First-principles data

HISS gives the (010) surface of cobalt pyrophosphate [P21/c] (4.8 Å thick film) (remark: not the ground state) an ionization energy of 8.73 eV.

DFT (r2SCAN) predicts that the (001) surface of LaYS3 [P21/m] (15.6 Å film) has a surface energy of 0.67 J/m².

hybrid DFT (HSE06) predicts that the (001) surface of MgSi2O5 [Cmcm] (19.2 Å thick film) has an electron affinity of 3.15 eV.

hybrid DFT (HSE06) gives nitrogen substituting for oxygen (4-fold site) in KVS2O8 [R-3] (1/32 substitution) a calculated gap between filled and empty levels of 0.543 eV, a net spin moment of the cell of 7 μB and a largest spin moment on one atom of 1.868 μB.

DFT (r2SCAN) gives a neutral Ge-on-Cu antisite (site 2 of 4) in Cu9Al2Ge [P4/mmm] (48-atom cell) a density of states within about 0.4 eV of the Fermi level of 0.278 states/eV per atom.

hybrid DFT (HSE06) gives a (010) film of tantalum molybdenum silicide (TaMoSi) (film thickness ca. 12 Å, Miller indices {100} referred to the underlying tetragonal lattice) a calculated band gap of 0.00 eV.

hybrid DFT (HSE06) gives Ag2CdSnS3Se [Cm] a calculated widest gap near the Fermi level of 1.161 eV and a calculated gap between filled and empty levels of 1.161 eV.

hybrid DFT (HSE06) gives CdAlSbTe [R3m] a calculated widest gap near the Fermi level of 1.700 eV and a calculated gap between filled and empty levels of 1.700 eV.

optPBE-vdW gives the (001) surface of Zr3Zn2O [P4132] (3.6 Å film) a density of states within about 0.2 eV of the Fermi level of 1.024 states/eV per atom.

DFT (r2SCAN) predicts that the (010) surface of lapieite (CuNiSbS3) (7.4 Å thick film) has a surface energy of 0.64 J/m².

r2SCAN+SOC predicts that MgYAu2Zn2 [P-3m1] has a density of states within about 0.4 eV of the Fermi level of 0.435 states/eV per atom.

MS-B86bl predicts that a neutral Se vacancy in Pb4SSeTe2 [R-3m] (32-atom cell, from the pure elements) (remark: doubtful: it includes the strain energy of another functional's geometry) has a formation energy of 2.16 eV.

PET-MAD-S 1.6 (machine-learned potential) gives Pt substituting for Rh (next to 1 P) in Rh2Ni2AsP [P4mm] (1 in 8) a substitution energy of 0.79 eV.

SCAN0 gives a neutral vacant aluminum site (next to 4 As) in GaAl3PAs3 [P3m1] (32-site supercell) (remark: doubtful: a hybrid seldom loses a moment, so this one has probably kept a false state from its start) a calculated widest gap near the Fermi level of 1.612 eV, a calculated gap between filled and empty levels of 0.000 eV, a net spin moment of the cell of 0.000 μB and a largest spin moment on one atom of 0.000 μB.

DFT (LDA) predicts that arsenic substituting for sulfur (4-fold site) in Bi2OS2 [Cmme] (1/12 substitution) (remark: doubtful: it includes the strain energy of another functional's geometry) has a substitution energy of 1.69 eV.

rMS-RPBEl predicts that the (110) surface of In2PSb [I-42d] (8.8 Å film) (remark: doubtful: it includes the strain energy of another functional's geometry) has a surface energy of 0.39 J/m².

PET-MAD-S 1.6 (machine-learned potential) predicts that a neutral vacant carbon site (site 3 of 6) in GeSiC3 [Cm] (30-atom supercell, elemental reference states) has a formation energy of -1.64 eV.

PET-OMat-S (machine-learned potential) gives a neutral magnesium antisite on the indium site in Mg-Pd-In compound Mg3Pd4In2 [P-3m1] (36-atom supercell, elemental reference states) a formation energy of -0.20 eV.

DFT (r2SCAN) gives the (001) surface of nickel diselenide [I41/amd] (9.7 Å thick film) a surface energy of 0.43 J/m².

hybrid DFT (HSE06) gives a (100) film of magnesium zirconium antimonide (MgZrSb) (around 11 Å in thickness, indices relative to the ordered structure's axes, outermost Mg exchanged for Cd) a work function of 4.12 eV.

r2SCAN+D3(BJ)+SOC predicts that tellurium substituting for titanium in titanium disulfide [I41/amd] (1/8 substitution) has a substitution energy of 4.87 eV.

AM05 predicts that lanthanum substituting for barium (site 2 of 2) in 9R-barium ruthenate [R-3m] (1/6 substitution) has a density of states within about 0.4 eV of the Fermi level of 0.587 states/eV per atom.

DFT (r2SCAN) predicts that vanadium disulfide [P42/mnm] has a density of states within about 0.4 eV of the Fermi level of 0.795 states/eV per atom.

DFT (PBEsol) gives iron substituting for zinc in rocksalt zinc oxide (1/16 substitution) (remark: doubtful: the moment doesn't fit the electron count, so bands are partly filled on this k-mesh) a net spin moment of the cell of 4.406 μB and a largest spin moment on one atom of 3.618 μB.

DFT (PBEsol) gives strontium magnesium germanide (SrMgGe3) [Cmcm] a density of states within about 0.2 eV of the Fermi level of 0.331 states/eV per atom.

LAK gives mercury substituting for indium in indium gallium antimonide (InGaSb2) [C222] (1/8 substitution) (remark: doubtful: it includes the strain energy of another functional's geometry) a substitution energy of 0.59 eV.

DFT (r2SCAN) gives dithallium tritelluride [C2/c] a volume of 34.8 Å³ per atom. When Tl2Te3 (Cc) is measured, the volume is 32.91 Å³/atom (diffraction).

r2SCAN+D3(BJ) predicts that Sb substituting for S (site 1 of 3) in Ta4MoS3Se7 [Cm] (1 in 9) has a lattice constant a of 5.869 Å, a lattice constant b of 3.386 Å, a lattice constant c of 31.69 Å, a mean distance from the doped site to its 3 nearest neighbours of 2.860 Å and a change in volume per atom of 0.441 %.

BEEF-vdW gives a neutral magnesium antisite on the zinc site (next to 2 Se and 2 Te) in MgZn3Se3Te [Amm2] (32-atom supercell, elemental reference states) (remark: doubtful: it includes the strain energy of another functional's geometry) a formation energy of -0.72 eV.

r2SCAN+SOC gives NbV4W5 [P4/mmm] a density of states within about 0.2 eV of the Fermi level of 0.789 states/eV per atom.

HSEsol gives a (11-20) film of strontium mercury oxide (SrHgO2) (approximately 12 Å thick, with Mg on the outermost Hg sites) an ionization energy of 5.26 eV.

DFT (LDA) predicts that gallium substituting for indium in niobium vanadium indium carbide (NbVInC) [P-3m1] (with 12.5% gallium) has a density of states within about 0.4 eV of the Fermi level of 0.600 states/eV per atom.